Computed values

Within rVV10, Mo2SiP (P4mm, #99) is found to have a cell volume per atom of 14 A^3/atom.
moganite (silica) (C2/c, #15) (+1.5% biaxial strain in the (100) plane) was studied in PET-OMat-S (machine-learned potential), where its cell volume per atom equals 14 A^3/atom. In the lab, unstrained SiO2 (C2/c) shows a volume of 12.67 Å³/atom (298 K, diffraction).
monoclinic AlNbO4 (C2/m) was studied in PET-OMat-S+D3(BJ) (machine-learned potential), where its cell volume per atom equals 12 A^3/atom.
CaPdO3 (P6322) was studied in DFT-PBEsol, where its cell volume per atom equals 13 A^3/atom.
Within DFT-PBEsol, TlHfS2Cl (P21/m, #11) (-3% uniaxial strain along [010]) is found to have a cell volume per atom of 25 A^3/atom.
BaIrSiO6 (P312, #149) was studied in DFT-HSE06, where its cell volume per atom equals 14 A^3/atom.
Within DFT-PBEsol, CdCo3O4 (R-3m) (remark: not the ground state) is found to have a cell volume per atom of 10 A^3/atom.
Within DFT-r2SCAN, Ba3Li2Zn (P4/mmm) is found to have a cell volume per atom of 40 A^3/atom.
Within HISS, NbV2Mo (F-43m, #216) is found to have a cell volume per atom of 15 A^3/atom.
Within DFT-PBEsol, Cu5Ge (R32, #155) is found to have a cell volume per atom of 12 A^3/atom.
CdHg3ZnS5 (R3m, #160) (at 2 GPa) was studied in DFT (LDA), where its cell volume per atom equals 23 A^3/atom.
Ge5Si2C (P3m1, #156) (-1.5% uniaxial strain along [11-20]) was studied in DFT-HSE06, where its cell volume per atom equals 19 A^3/atom.
PtAg2Cu3 (P-6m2, #187) was studied in MACE-MPA-0 (machine-learned potential), where its cell volume per atom equals 15 A^3/atom.
MgBeGe2P4 (I-4) was studied in PBEsol+D3, where its cell volume per atom equals 19 A^3/atom.
HfVSnS6 (R3, #146) was studied in vdW-DF3-opt1, where its cell volume per atom equals 21 A^3/atom.
RbCdBiBr3Cl3 (P1, #1) was studied in PET-OMAD-S (machine-learned potential), where its cell volume per atom equals 35 A^3/atom.
Within PET-OMAD-S (machine-learned potential), Na2HgTe2 (I4/mmm, #139) is found to have a cell volume per atom of 36 A^3/atom.
Sc2S2Te (Immm, #71) was studied in DFT-r2SCAN, where its cell volume per atom equals 25 A^3/atom.
Zr3STe5 (P3m1, #156) was studied in r²SCAN+rVV10, where its cell volume per atom equals 30 A^3/atom.
Within DFT-r2SCAN, Rb2NaLiSe2 (P-4m2, #115) is found to have a cell volume per atom of 29 A^3/atom.
Within DFT-r2SCAN, LaYCN2O2 (P3m1, #156) (at 15 GPa) is found to have a cell volume per atom of 14 A^3/atom.
InGaO3 II (-1.5% uniaxial strain along [11-20]) was studied in DFT (LDA), where its cell volume per atom equals 11 A^3/atom. In the lab, unstrained InGaO3 (P63/mmc) shows a volume of 11.42 Å³/atom (diffraction).
Within DFT-HSE06, zirconium disulfide (ZrS2) (Fd-3m, #227) is found to have a cell volume per atom of 24 A^3/atom.
AlB2N2P (P3m1) was studied in HSE06+D3(BJ), where its cell volume per atom equals 10 A^3/atom.
NaLi4NBr2 (R-3m, #166) was studied in MS-B86bl, where its cell volume per atom equals 17 A^3/atom.
Within OFR2, CaMgZnAl (F-43m, #216) (at 4.5 GPa) is found to have a cell volume per atom of 19 A^3/atom.
Within PET-OMat-S (machine-learned potential), GaAl3AsP2Sb (Cm, #8) is found to have a cell volume per atom of 24 A^3/atom.
silicon phosphide (SiP) (C2/m, #12) (+1.5% uniaxial strain along [010]) was studied in r²SCAN+D3(BJ), where its cell volume per atom equals 21 A^3/atom. In the lab, unstrained SiP (Cmc21) shows a volume of 20.64 Å³/atom (293 K, diffraction).
Within r²SCAN+D3(BJ), BCl (P42/nmc, #137) (at 1.5 GPa) is found to have a cell volume per atom of 19 A^3/atom. In the lab, BCl (P42/nmc) at ambient pressure shows a volume of 22.29 Å³/atom (diffraction).
half-Heusler TiPtGe (+1.5% uniaxial strain along [110]) was studied in PET-OMAD-S (machine-learned potential), where its cell volume per atom equals 17 A^3/atom.
MgCuZn2 (I-4m2, #119) was studied in SOGGA11, where its cell volume per atom equals 16 A^3/atom.
L10 manganese aluminum (+0.5% uniaxial strain along [100]) was studied in BEEF-vdW, where its cell volume per atom equals 13 A^3/atom.